DFT results

crystal; space group; system; method; remark; highest zone-center phonon frequency [cm⁻¹]; experiment
orthorhombic Ta2NbW3; Cmmm; -; DFT-PBEsol; without LO-TO splitting; 222; -
NiWO4; P2/c; +1% biaxial strain in the (001) plane; DFT-r2SCAN; "not the ground state; without LO-TO splitting"; 869; unstrained NiWO4 (monoclinic wolframite, P2/c): highest zone-centre phonon = 892 cm⁻¹ (single crystal, 300 K, polarized Raman scattering)
trigonal Au2GeSTe2; P3m1; -; PET-OMat-S (machine-learned potential); without LO-TO splitting; 177; -
SnPb2SiO8; Cmmm; -; DFT-PBEsol; without LO-TO splitting; 714; -